DFT results

At the DFT-PBE level, Ba4Zn2AsPBi2 (space group Cm) (+1.5% biaxial strain in the (001) plane) shows a ΔE vs. the undeformed cell of 2.193 meV/atom and a ⟨σ_∥⟩ (tension positive) of 0.827 GPa.

According to DFT-PBE, CuAlO2 (space group P3m1) has a cell volume per atom of 11.4 Å³/atom. Experiment gives CuAlO2 (R-3m) a volume of 10.04 Å³/atom (diffraction).

According to DFT-PBEsol, Sr3Hf2ZrO9 (space group P4/mmm) (biaxially strained by -1.5% in the (001) plane) has a harmonic mean of the directional hole effective masses of 1.235 m_0, a ΔE vs. the undeformed cell of 8.744 meV/atom and a ⟨σ_∥⟩ (tension positive) of -6.676 GPa.

According to DFT-PBEsol, CdZn3S3Se (space group P3m1) has a K_0 of 69 GPa.

According to DFT-PBE, strontium magnesium tungstate (Sr2MgWO6) (space group I4/m) (uniaxially strained by -1% along [001]) has a calculated VBM–CBM gap of 3.17 eV. Experiment gives unstrained Sr2MgWO6 (I4/m) a band gap of 3.6 eV (powder, diffuse reflectance).

According to AM05, GaInAsBi (space group R3m) has a cell volume per atom of 30.1 Å³/atom.

At the PBE0 level, Sn7Si (space group P3m1) (+1.5% biaxial strain parallel to (0001), zero out-of-plane strain) (remark: doubtful) shows a calculated smallest valence-to-conduction band gap at the same k-point of 0.396 eV.

According to PBEsol0, carbon dioxide (CO2) (space group P3121) (under an applied pressure of 5 GPa) has a calculated smallest valence-to-conduction band gap at the same k-point of 9.303 eV.

According to DFT-PBE, PtNiSi2 (space group Pmn21) (biaxially strained by -0.8% in the (100) plane) has a density of states N(E) averaged over approximately E_F ± 0.2 eV of 0.278 states/eV per atom, a ΔE vs. the undeformed cell of 1.102 meV/atom and a ⟨σ_∥⟩ (tension positive) of -1.769 GPa.

At the DFT-r2SCAN level, SnSi5C4Ge2 (space group P3m1) (biaxially strained by +1.5% in the (10-10) plane) shows a density of states N(E) averaged over approximately E_F ± 0.4 eV of 0.136 states/eV per atom, a ΔE vs. the undeformed cell of 5.895 meV/atom and a ⟨σ_∥⟩ (tension positive) of 4.490 GPa.

At the DFT-r2SCAN level, Lu3Sc5Te (space group P-62m) shows a cell volume per atom of 25.9 Å³/atom.

At the DFT-PBEsol level, LuNi5 (space group P6/mmm) (+2.4% biaxial strain parallel to (11-20), zero out-of-plane strain) shows a net magnetic moment μ of 0.24 μ_B/atom.

According to r2SCAN+SOC, AgTlS (space group Pnma) has a harmonic mean of the directional hole effective masses of 0.929 m_0.

At the DFT-PBEsol level, Zr3HfO8 (space group R-3m) shows a calculated smallest valence-to-conduction band gap at the same k-point of 3.696 eV.

At the PET-OMat-S (machine-learned potential) level, Pb5Se3Te2 (space group C2/m) (biaxially strained by -2.4% in the (0001) plane) shows a ΔE vs. the undeformed cell of 6.427 meV/atom and a ⟨σ_∥⟩ (tension positive) of -1.379 GPa.

According to DFT-PBE, NaCl-type tin monosulfide (using the SnSe cell parameters) has a calculated VBM–CBM gap of 0.00 eV. Experimentally, unstrained SnS (orthorhombic (GeS-type, Pnma)) has a band gap of 1.16 eV (single crystal, 20 K, x-polarised optical absorption).

At the EAM (force field) level, Fe3Co5 (space group Pm) (remark: doubtful) shows a VRH shear modulus G of 60.89 GPa, a polycrystalline Young's modulus (Hill) of 165.1 GPa, a ν_H of 0.356, a polycrystalline longitudinal elastic wave velocity v_l of 5.661 km s⁻¹, a S-wave velocity of the polycrystalline material of 2.677 km s⁻¹ and a Debye temperature from elastic constants of 399.7 K.

At the PBE+U level, CaCdCr4O8 (space group Pmmn) shows an a-axis lattice constant of 5.985 Å, a cell parameter along the b axis of 11.11 Å and a length of lattice vector c of 5.135 Å.

At the PET-OMat-S (machine-learned potential) level, monoclinic cobalt diantimonide shows a formation enthalpy of -0.16 eV atom⁻¹. In experiments on it, the formation enthalpy is -54 kJ/mol, or -0.187 eV/atom (298 K).

At the PET-OMAD-S (machine-learned potential) level, HfMoCN (space group P3m1) shows a VRH shear modulus G of 161.2 GPa, a polycrystalline Young's modulus (Hill) of 404.7 GPa, an elastic stiffness coefficient c11 of 487.9 GPa, an elastic stiffness coefficient c12 of 146.0 GPa, an elastic stiffness coefficient c13 of 146.5 GPa and an elastic stiffness coefficient c33 of 645.2 GPa.

At the DFT-PBEsol level, WSMoO9 (space group P2/m) shows a formation enthalpy of -1.45 eV atom⁻¹.

According to DFT-PBE, tungsten (W) has an elastic stiffness coefficient c44 of 142.1 GPa, a ν_H of 0.292, a polycrystalline longitudinal elastic wave velocity v_l of 5.144 km s⁻¹, a S-wave velocity of the polycrystalline material of 2.790 km s⁻¹ and a Debye temperature from elastic constants of 366.8 K. Experiment gives W (Im-3m) a C44 of 151 GPa (bcc, single crystal, 298 K), a Poisson's ratio of 0.28 (bulk), a longitudinal speed of sound of 5.18 km/s (ultrasonic), a transverse speed of sound of 2887 m/s (293 K, annealed) and a Debye temperature of 384.3 K (from elastic constants, ultrasonic elastic constants at low temperature).

According to GFN1-xTB (tight binding), SiGe (space group P-3m1) has a cell volume per atom of 23.0 Å³/atom.

At the MEAM (force field) level, B2 CoAl (space group Pm-3m) (at 9 GPa) shows a cell volume per atom of 11.1 Å³/atom.

According to PET-OMat-S (machine-learned potential), WMoN2 (space group P3m1) (biaxially strained by -4.5% in the (0001) plane) has a ΔE vs. the undeformed cell of 107.2 meV/atom and a ⟨σ_∥⟩ (tension positive) of -39.61 GPa.

According to PET-OMat-S (machine-learned potential), L10 platinum manganese (remark: not the ground state) has a wavenumber of the lowest-lying optical phonon at the Brillouin zone centre (negative if imaginary) of 165.4 cm^-1.

According to revPBE, a free-standing 2D crystal of TaSnSe4 has a workfunction of 5.09 eV.

According to PET-OMat-S (machine-learned potential), nickeline (nickel arsenide) has a cell volume per atom of 14.4 Å³/atom. Experimentally, NiAs (P63/mmc) has a volume of 14.07 Å³/atom (diffraction).

According to LDA (VWN)+SOC, V2MoRu (space group Fm-3m) (under an applied pressure of 1.5 GPa) has a density of states N(E) averaged over approximately E_F ± 0.2 eV of 0.553 states/eV per atom.

According to DFT-r2SCAN, 15R-silicon carbide (space group R3m) (biaxially strained by -1% in the (0001) plane) has a wavenumber of the lowest-lying optical phonon at the Brillouin zone centre (negative if imaginary) of 170.4 cm^-1, a mean high-frequency relative permittivity of 6.573, an isotropically averaged refractive index n(λ → ∞) of 2.564 and a n_e − n_o of 0.060. Experimentally, SiC (15-layer polytype, R3m) has a size of the birefringence of 0.0474 (doped, at 584 nm, interference fringes in a prism). Experimentally, unstrained SiC (15R, R3m) has an electronic permittivity of 6.52 (in the basal plane, 300 K) and a refractive index of 2.69 (at 589.5 nm, along c, 300 K).

At the MACE-MPA-0 (machine-learned potential) level, Au4PbBi (space group F-43m) (biaxially strained by -0.8% in the (001) plane) shows a ΔE vs. the undeformed cell of 0.444 meV/atom and a ⟨σ_∥⟩ (tension positive) of -0.403 GPa.

According to PET-OMAD-S (machine-learned potential), GaAl3O6 (space group R-3) has a cell volume per atom of 8.9 Å³/atom.